Task: estimate the r2SCAN result for ScHf5N6 (No. 12).
Answer: bulk elastic modulus 271 GPa

Q: What does HSE06 give for BiRhTe (No. 198)?
A: The magnetic moment per atom is 0.00 μ_B/atom.

Task: estimate the r2SCAN result for the SrZnBr4 (001) surface (No. 88).
Answer: surface energy per unit area 0.19 J m⁻²

Q: What does r2SCAN give for the Ba3ZrRu2O9 (10-12) surface (No. 194)?
A: The surface energy per unit area is 1.28 J m⁻².

Task: estimate the HSE06 result for LiInGe2O6 (C2/c).
Answer: theoretical lowest direct bandgap 4.64 eV

Q: What does AMSET (on HSE06's bands) give for Bi2SeS2 (No. 166)?
A: The electron mobility in the photodiode is 162.5 cm2/V·s and the μh (photodiode) is 27.8 cm2/V·s.

Q: What does B3LYP give for CuMg2GaS4 (No. 121)?
A: The theoretical lowest direct bandgap is 3.17 eV, the theoretical E_gap with SO coupling is 3.16 eV, the density is 2.99 g/cc and the decomposition energy ΔEd (compound minus competing phases) is 15 meV per atom.

Experiment gives CuMoO4 (P-1) a volume of 11.13 Å³/atom (diffraction).
Q: What does r2SCAN+U give for CuMoO4-III?
A: The V/N is 11.2 Å³ per atom.

Q: What does Boltzmann equation in r2SCAN give for ordered Hg0.25Zn0.75Te (No. 121) (temperature: 300)?
A: The r²SCAN-calculated mean κph at 300 K is 2.8 W m-1 K-1, the κ_lat along the lowest-conductivity axis (T = 300 K, BTE, r²SCAN) is 2.61 W m-1 K-1, the max-to-min anisotropy ratio of the phonon thermal conductivity at 300 K from r²SCAN BTE calculations is 1.13, the mean fractional phonon linewidth at T = 300 K from r²SCAN Boltzmann transport calculations is 1.70 % and the ratio of coherence conductivity κc to total lattice thermal conductivity κL at 300 K (BTE with the r2SCAN functional) is 3.03 %.

Q: What does r2SCAN give for Na2VO3 (No. 15)?
A: The bulk elastic modulus is 99 GPa.

Experiment gives CuAlO2 (R-3m) a volume of 10.04 Å³/atom (diffraction).
Q: What does r2SCAN+U give for delafossite CuAlO2 (No. 166)?
A: The V/N is 9.9 Å³ per atom.

Task: estimate the r2SCAN result for the V3BO6 (101) surface (No. 62).
Answer: vacuum work function 4.29 eV

Q: What does Boltzmann equation in PBEsol give for Ba2Al2O5 (No. 61) (temperature: 300)?
A: The directionally averaged lattice thermal conductivity κl at 300 K from the phonon BTE with PBEsol force constants is 1.37 W m-1 K-1, the phonon thermal conductivity κph in the direction where it is lowest, from the Boltzmann equation with the PBEsol functional at 300 K is 0.81 W m-1 K-1, the PBEsol-BTE phonon thermal conductivity anisotropy factor (maximum/minimum) at T = 300 K is 2.26, the mean frequency-normalised phonon broadening at 300 K from Boltzmann transport with the PBEsol functional is 2.82 % and the coherence fraction κC/κL at 300 K (PBEsol, BTE) is 37.33 %.

Task: estimate the HSE06 result for PbNd2Si2Se8 (C2/c) (remark: 4f levels left out).
Answer: theoretical band-gap energy 2.60 eV

Task: estimate the r2SCAN result for the Cr2B3 (151) surface (No. 63).
Answer: vacuum work function 4.62 eV

Q: What does derived from AMSET without the carriers' screening of phonons (r2SCAN's bands fitted to HSE06's, with spin-orbit coupling), and from the phonons' Boltzmann equation (r2SCAN) give for Ag2MgSiTe4 (I-42m)?
A: The maximum n-type thermoelectric figure of merit at 600 K (κL scaled from 300 K) is 0.536.

Task: estimate the G0W0 from r2SCAN result for ScTi2N2 (No. 71).
Answer: hot-electron lifetime at 2 eV (G0W0) 4.7 fs, G0W0 electron inelastic mean free path at 2 eV 1.2 nm, G0W0 electron inelastic mean free path at 5 eV 0.3 nm, quasihole lifetime at 2 eV from one-shot GW 2.4 fs and hot-hole inelastic mean free path λh at 2 eV from one-shot GW 0.6 nm

Q: What does HSE06 give for Mg2ZnSeS2 (No. 36) (temperature: 300)?
A: The BTE-predicted c-direction phonon thermal conductivity κph at 300 K in HSE06 is 13.00 W m-1 K-1.

Q: What does r2SCAN give for Y3PtAg2 (No. 164)?
A: The E_form is -0.66 eV/atom.

Q: What does r2SCAN give for CuBe2GaSe4 (No. 121)?
A: The κ_lat along the a axis at 300 K from the phonon Boltzmann equation in r2SCAN is 17.82 W m-1 K-1, the κph(300 K) parallel to b from the Peierls–Boltzmann equation at the r²SCAN level is 17.82 W m-1 K-1, the lattice contribution to the c-axis thermal conductivity at 300 K from Boltzmann transport theory at the r2SCAN level is 15.25 W m-1 K-1, the mean free path above which phonons carry half of the heat at 300 K (Boltzmann transport, r²SCAN) is 177.7 nm, the isotope-pure κph at T = 300 K, averaged over directions (BTE, r2SCAN) is 17.69 W m-1 K-1 and the proportion of heat-carrying phonon scattering due to four-phonon interactions in an r2SCAN BTE calculation at 300 K is 9.3 %.

Task: estimate the r2SCAN+U result for CaLaFeSbO6 (No. 4).
Answer: bulk elastic modulus 148 GPa

Q: What does r2SCAN+U+rVV10 give for Co(NO3)2·2H2O (No. 14)?
A: The magnetic moment per atom is 0.00 μ_B/atom.

Task: estimate the r2SCANh result for GeSeS (No. 14).
Answer: static dielectric constant κ 6.4

Task: estimate the r2SCAN, with independent particles result for half-Heusler MgCuBi.
Answer: k_film(193 nm) 2.12 and film refractive index at 193 nm 0.75

In experiments on Ta2Si (I4/mcm), the band gap is 0 eV (metallic, no gap).
Q: What does r2SCAN+rVV10 give for Ta2Si (No. 62)?
A: The theoretical band-gap energy is 0.00 eV.

Task: estimate the r2SCAN result for LiSrAs (Pnma).
Answer: E_form -1.21 eV/atom

Q: What does r2SCAN give for the (0001) surface of Li2SrCu2P2 (R-3m)?
A: The surface energy per unit area is 0.46 J m⁻².

In experiments on Mg (P63/mmc), the mean surface energy is 0.79 J/m².
Task: estimate the r2SCAN result for the alpha-Mg (10-10) surface.
Answer: surface energy per unit area 0.70 J m⁻²

Q: What does r2SCAN give for Mg3Rh3Sn (No. 160)?
A: The E_form is -0.47 eV/atom.

Q: What does r2SCAN give for the (30-1) surface of Mg2CdZn2Se5 (C2)?
A: The surface energy per unit area is 0.45 J m⁻².

Q: What does r2SCAN+U give for orthorhombic NdCrO3?
A: The modulus of rigidity is 100 GPa and the elastic modulus (E) is 255 GPa.

Task: estimate the Meep, on r2SCAN+rVV10 result for Y5InTe4 (I4/m).
Answer: wire-grid polarizer extinction ratio at 193 nm 23.2 dB and 193 nm transmittance as a wire-grid polarizer 29 %